Al2SeSBr2 (space group Pm, No. 6) by HSE06+D3 -> V/N 27 Å³ per atom
Bi2O3 (space group P-3m1) by BLYP -> V/N 17 Å³ per atom; vs measured: Bi2O3 (P-421c): volume 16.91 Å³/atom (diffraction)
ZrTiSi (space group P4/nmm, No. 129), superlattice with 1/1 periodicity by PET-MAD-S 1.6 (machine-learned potential) -> V/N 18 Å³ per atom
WV4Al (space group F-43m, No. 216) by GGA-PBEsol -> V/N 14 Å³ per atom
ordered Fe2TiSi0.5Ge0.5 (space group P4/mmm, No. 123), superlattice with 3/3 periodicity by PET-OMat-S+D3(BJ) (machine-learned potential) -> V/N 11 Å³ per atom
HfTiFe3As2 (space group R3m, No. 160), superlattice with 2/2 periodicity by HSE -> V/N 13 Å³ per atom
AlGaB2N3Sb (space group R3m, No. 160), superlattice with 1/1 periodicity by rev-vdW-DF2 -> V/N 12 Å³ per atom
cubic perovskite SrSiO3 by SevenNet-l3i5 (machine-learned potential) -> V/N 10 Å³ per atom; vs measured: SrSiO3 (C2/c): volume 14.87 Å³/atom (293 K, diffraction)
Fe4Al3Si (space group P4/mmm, No. 123) by MACE-MPA-0 (machine-learned potential) -> V/N 11 Å³ per atom
VCrSnC (space group P-3m1, No. 164) by PET-OMat-S (machine-learned potential) -> V/N 13 Å³ per atom
ordered Hf0.5Zr0.5SeTe (space group P3m1, No. 156), superlattice with 1/1 periodicity by BEEF-vdW -> V/N 30 Å³ per atom
Ge3SSeTe (space group Imm2, No. 44) by GGA-PBEsol -> V/N 23 Å³ per atom
Mo3Ir (space group Pm-3n) by rMS-RPBEl -> V/N 15 Å³ per atom
TiS2 (space group I-42d, No. 122) by PET-OMat-S (machine-learned potential) -> V/N 27 Å³ per atom; vs measured: TiS2 (C2/m): volume 39.12 Å³/atom (diffraction)
TaMoCoRh (space group Pmmm, No. 47) by r²SCAN -> V/N 14 Å³ per atom
MnFeB (space group P4/nbm, No. 125), superlattice with 2/2 periodicity by GGA-PBEsol -> V/N 9 Å³ per atom
ordered Na2Si0.5Ge0.5O3 (space group Cm, No. 8), superlattice with 1/1 periodicity by HSE -> V/N 13 Å³ per atom
W2B3 (space group Cmcm) by GGA-PBEsol -> V/N 9 Å³ per atom
Au2In2Sb (space group P-3m1, No. 164) by r²SCAN -> V/N 24 Å³ per atom
full-Heusler MnCo2Sn by SOGGA -> V/N 13 Å³ per atom; vs measured: volume 13.57 Å³/atom (diffraction)
LiNaNb2Se6 (space group Amm2) by PET-OMat-S (machine-learned potential) -> V/N 36 Å³ per atom
Nb2Co3Ge (space group P63/mmc) by r²SCAN -> V/N 13 Å³ per atom
Fe3Ge (space group Pm-3n, No. 223) by GGA-PBEsol -> V/N 12 Å³ per atom; vs measured: Fe3Ge (P63/mmc): volume 12.21 Å³/atom (diffraction)
Ti (space group Im-3m) by r²SCAN -> V/N 17 Å³ per atom; vs measured: volume 17.68 Å³/atom (298 K, diffraction)
Cs2Zn2AsP (space group P-6m2), 1 + 1 superlattice by GGA-PBEsol -> V/N 29 Å³ per atom
rutile GeO2 (space group P4_2/mnm, No. 136) by SevenNet-0 (machine-learned potential) -> V/N 10 Å³ per atom; vs measured: volume 9.23 Å³/atom (diffraction)
U2CuAuSn2 (space group P-6m2, No. 187), superlattice with 1/1 periodicity by MACE-MPA-0 (machine-learned potential) -> V/N 21 Å³ per atom
LiNbO3-type ZnTiO3 (space group R3c, No. 161) by MACE-MPA-0+D3(BJ) (machine-learned potential) -> V/N 10 Å³ per atom
NaCuZrS3 (space group Cmcm, No. 63) by PET-OMAD-S (machine-learned potential) -> V/N 19 Å³ per atom
ZrMoMgC (space group P6_3mc, No. 186) by GGA-PBEsol -> V/N 16 Å³ per atom
AuAlZn (space group P4/mmm, No. 123), superlattice with 4/4 periodicity by r²SCAN -> V/N 18 Å³ per atom
Bi4TeSeS (space group R3m, No. 160), superlattice with 1/1 periodicity by HSE06+D3(BJ) -> V/N 29 Å³ per atom